DFT results

| crystal | space group | lab value | functional | shear modulus [GPa] | Young modulus [GPa] |
|---|---|---|---|---|---|
| ScAlCO | R-3m | - | r²SCAN | 130 | 316 |
| C6H2F4 | P21/c | - | r2SCAN+D4 | 5 | 13 |
| Ca4YO(BO3)3 | Cm | - | r²SCAN | 45 | 119 |
| Hf2Te | C2/m | - | r2SCAN+rVV10 | 44 | 113 |
| ScRhTe | F-43m | - | r²SCAN | 52 | 137 |
| scheelite-type hafnium silicate | - | HfSiO4 (I41/amd): Young's modulus 297 GPa (powder, nanoindentation) | r²SCAN | 123 | 318 |
| LaMn2P2 | I4/mmm | - | r²SCAN | 40 | 102 |
| YCd4 | I4/m | - | r2SCAN+rVV10 | 15 | 42 |
| Magnéli phase V5O9 | P-1 | - | r²SCAN | 97 | 252 |
| Sc4HfN5 | Immm | - | r²SCAN | 179 | 424 |
| Fe6CoAl | P4/mmm | - | r²SCAN | 91 | 232 |
| TiCrIr2B2 | P-62m | - | r²SCAN | 158 | 396 |